DFT results

formula  symmetry  system  functional  remark  theoretical band gap [eV]  experiment
MgTiF<sub>6</sub>  P-31c  -  HSE06  -  7.02  -
In<sub>3</sub>Ga<sub>3</sub>P<sub>2</sub>As<sub>4</sub>  P3m1  -  PBEsol  -  0.00  -
Ti3VC3N  R3m  -  HSE06  -  0.00  -
C<sub>4</sub>H<sub>16</sub>Cl<sub>6</sub>N<sub>2</sub>Pt  Immm  -  rVV10  -  1.95  -
Hf<sub>2</sub>W<sub>7</sub>  P-3m1  -  SCAN  -  0.00  -
β-CsPbBr<sub>3</sub>  -  uniaxially strained by -3% along [001], zero transverse strain  HSE06  -  2.47  -
CoGe  F-43m  -  PBEsol+DMFT  -  0.00  CoGe (P213): band gap 0 eV (metallic, no gap)
cubic LaAlO<sub>3</sub>  Pm-3m  -  HSE06  -  4.88  LaAlO3 (R-3c): band gap 5.6 eV (single crystal, optical measurement)
RhIn<sub>3</sub>  Pnma  -  HSE06  -  0.00  -
MgZnO<sub>2</sub>  I-42d  +1.5% equibiaxial strain in (001), other strain components zero  evGW@r2SCAN  -  4.91  Mg0.5Zn0.5O (alloy): band gap 4.5 eV (film, metastable solid solution)
FePdPtAu<sub>5</sub>  Pmm2  -  HISS  not the ground state  0.00  -
Mg<sub>3</sub>PbSe<sub>2</sub>Te<sub>2</sub>  Fmm2  -  HISS  -  2.11  -
InAlS<sub>2</sub>Se  Cmc2<sub>1</sub>  -  DD-r2SCANH  -  3.08  -
Na<sub>3</sub>PSe<sub>4</sub>  Pmn2<sub>1</sub>  -  SOGGA11-X  -  4.56  -
NbNaTe2  P-6m2, No. 187  -  r²SCAN  -  0.51  -
C<sub>12</sub>H<sub>16</sub>Cl<sub>4</sub>N<sub>2</sub>O<sub>6</sub>Pt  P-1  -  HISS  -  3.16  -